{"compound": "Bi₂Sr₅Te₂", "space_group": "P2₁", "method": "HSE06", "computed least direct gap [eV]": 1.63, "computed band gap with spin-orbit coupling [eV]": 1.19}
{"compound": "GaRbTe₂", "space_group": "I4/mcm", "method": "HSE06", "computed least direct gap [eV]": 1.87, "computed band gap with spin-orbit coupling [eV]": 1.27}
{"compound": "Sr2CdTeO6", "space_group": "P21/c", "method": "HSE06", "computed least direct gap [eV]": 3.65, "experiment": "band gap = 3.8 eV (powder, diffuse reflectance)"}
{"compound": "TcB₃O₈", "space_group": "P2₁2₁2₁", "method": "HSE06", "computed least direct gap [eV]": 3.93}
{"compound": "BaYCuSe3", "space_group": "Cmcm", "method": "HSE06", "computed least direct gap [eV]": 2.09}
{"compound": "Al₃F₁₁", "space_group": "I4₁/amd", "method": "HSE06", "computed least direct gap [eV]": 7.09}
{"compound": "InZnY₃CaSe₈", "space_group": "R3m", "method": "HSE06", "computed least direct gap [eV]": 0.83, "computed band gap with spin-orbit coupling [eV]": 0.72}
{"compound": "Cu₂SrGeSe₂S₂", "space_group": "P3₁21", "method": "HSE06", "computed least direct gap [eV]": 2.05}
{"compound": "barite-type CrBaO₄", "method": "r2SCAN+U", "computed least direct gap [eV]": 3.27, "computed band gap with spin-orbit coupling [eV]": 3.24, "experiment": "band gap = 2.6 eV, band gap = 2.63 eV (powder, UV-visible diffuse reflectance)"}
{"compound": "TiZn₂O₄", "space_group": "I4̄2d", "method": "HSE06", "computed least direct gap [eV]": 5.02, "experiment": "TiZn2O4 (cubic inverse spinel, Fd-3m): optical gap = 3.56 eV (direct Tauc plot, phase assigned within multiphase powder, diffuse reflectance Tauc plot)"}
{"compound": "Zn₃BN₃", "space_group": "P6₃/mmc", "method": "HSE06", "computed least direct gap [eV]": 1.52}
{"compound": "Sb₂Te₃", "space_group": "P3̄c1", "method": "HSE06", "computed least direct gap [eV]": 0.75}
{"compound": "SrCaSi", "space_group": "Pnma", "method": "HSE06", "computed least direct gap [eV]": 0.86}
{"compound": "CuYBaTe₃", "space_group": "Cmcm", "method": "HSE06", "computed least direct gap [eV]": 1.53, "computed band gap with spin-orbit coupling [eV]": 0.95}
{"compound": "Gd₃Sb₅O₁₂", "space_group": "I4̄3m", "method": "HSE06", "computed least direct gap [eV]": 4.26}
{"compound": "MgBaTe₂", "space_group": "R3̄m", "method": "HSE06", "computed least direct gap [eV]": 2.57, "computed band gap with spin-orbit coupling [eV]": 1.88}
{"compound": "HfScMgN₃", "space_group": "Imm2", "method": "HSE06", "computed least direct gap [eV]": 2.26, "computed band gap with spin-orbit coupling [eV]": 1.46}
{"compound": "anatase TiO₂", "space_group": "I4₁/amd", "method": "HSE06", "computed least direct gap [eV]": 3.98, "experiment": "smallest direct gap = 3.5 eV (anatase)"}
{"compound": "Na₂Si₂O₅", "space_group": "I4cm", "method": "HSE06", "computed least direct gap [eV]": 5.59}
{"compound": "ZnLa₃SrLiSb₂O₁₂", "space_group": "Pc", "method": "HSE06", "computed least direct gap [eV]": 5.03, "computed band gap with spin-orbit coupling [eV]": 5.02}
{"compound": "BaSiBO₄F", "space_group": "P2₁/c", "method": "HSE06", "computed least direct gap [eV]": 7.34}
{"compound": "Tc₂Mo₄K₃Sb₃Se₃", "space_group": "Amm2", "method": "HSE06", "computed least direct gap [eV]": 0.83}
{"compound": "Be4Se3S", "space_group": "P63mc", "method": "HSE06", "computed least direct gap [eV]": 4.30, "density [g/cm³]": 3.87, "energy above competing phases [meV/atom]": 15}
{"compound": "BiLuNa₂Te₄", "space_group": "P2/c", "method": "r2SCAN+rVV10", "computed least direct gap [eV]": 2.21}
{"compound": "Cs2WNBr5", "space_group": "I4mm", "method": "HSE06", "computed least direct gap [eV]": 2.13, "density [g/cm³]": 4.41}
{"compound": "NbRbTeO₆", "space_group": "Imma", "method": "HSE06", "computed least direct gap [eV]": 4.41}
{"compound": "Se₆S", "space_group": "C2", "method": "HSE06", "computed least direct gap [eV]": 2.66, "computed band gap with spin-orbit coupling [eV]": 2.52, "density [g/cm³]": 3.49, "energy above competing phases [meV/atom]": 9}
{"compound": "AgLiKSbS₄", "space_group": "I4̄", "method": "HSE06", "computed least direct gap [eV]": 2.46}
{"compound": "Ti6Sn4W3MoO32", "space_group": "P1", "method": "HSE06", "computed least direct gap [eV]": 3.59, "computed band gap with spin-orbit coupling [eV]": 3.51}
{"compound": "ZnCuNaTe₂", "space_group": "P3m1", "method": "r2SCAN", "computed least direct gap [eV]": 0.60}
{"compound": "Sn₂Pm₂O₇", "space_group": "Fd3̄m", "method": "HSE06", "remark": "4f levels left out", "computed least direct gap [eV]": 4.55, "computed band gap with spin-orbit coupling [eV]": 4.54}
{"compound": "Hg₃B₂F₈S₂", "space_group": "R3̄m", "method": "HSE06+D3", "computed least direct gap [eV]": 5.18, "density [g/cm³]": 4.94}